Calculated properties

crystal  space group  case  method  remark  result  measured
trigonal Ti6C  #162  -  PBEsol  without LO-TO splitting  highest zone-center phonon frequency 611 cm-1  -
tetragonal BiAlO2S  #99  -  BLYP  -  lowest optical phonon at the zone centre (negative if imaginary) 120.5 cm⁻¹  -
hexagonal CsBC  #194  -  WC  -  density of states within about 0.2 eV of the Fermi level 0.088 states/eV per atom  -
PdCd  Pmma  on the lattice of PdAg  LDA  -  density of states within about 0.4 eV of the Fermi level 0.284 states/eV per atom  -
TaRuIrRh  Pmmm  -  r2SCAN  -  phonon-limited resistivity at 300 K 10.5 μΩ cm  -
phi-AgIn2  I4/mcm  -1.5% biaxial strain in the (110) plane  PET-OMAD-S (machine-learned potential)  -  volume 21.5 Å³/atom  unstrained AgIn2 (I4/mcm): volume = 22.17 Å³/atom (diffraction)
tetragonal ZrNbBi  #139  -  HSE06  without LO-TO splitting  highest zone-center phonon frequency 224 cm-1  -
hexagonal TiRhGe  #189  -  HSE12+SOC  -  density of states within about 0.2 eV of the Fermi level 0.469 states/eV per atom  -